Sn2SiC in P-6m2 by rev-vdW-DF2 -> ρ_calc 4.732 g/cc, mean nearest-neighbour (NN) spacing 2.618 Å, lattice constant a 4.534 Å, c 5.469 Å, avg. NN distance at the Sn site (3 neighbors) 2.618 Å
fcc iron by DFT-PBE -> electronic DOS in a window of about ±0.2 eV centered on the Fermi energy 1.469 states/eV per atom, avg. Fermi velocity v_F 3.732 10⁵ m/s, spin polarization P close to the Fermi level 16.95 %, G_Hill 140.0 GPa, aggregate Young's modulus Y (VRH) 344.2 GPa, elastic constant C44 184.7 GPa [observed: Young's modulus 120 GPa (austenite (fcc), 1185 K, dynamic technique), C44 77 GPa (γ (fcc), single crystal, 1428 K, adiabatic, approximate); Fe (Im-3m): shear modulus 78 GPa (polycrystal, 300 K)]
In2SeS, 2D sheet, in-plane ε_xx = ε_yy = +1.2% by DFT-PBE -> calculated minimum vertical band gap 1.533 eV
monoclinic Pt2Pd3RuSi3 in Pm, uniaxial [100] strain of -2.25%, laterally clamped by DFT-r2SCAN -> electronic DOS in a window of about ±0.2 eV centered on the Fermi energy 0.376 states/eV per atom, longitudinal stress in uniaxial tension (+) or compression (−) -6.760 GPa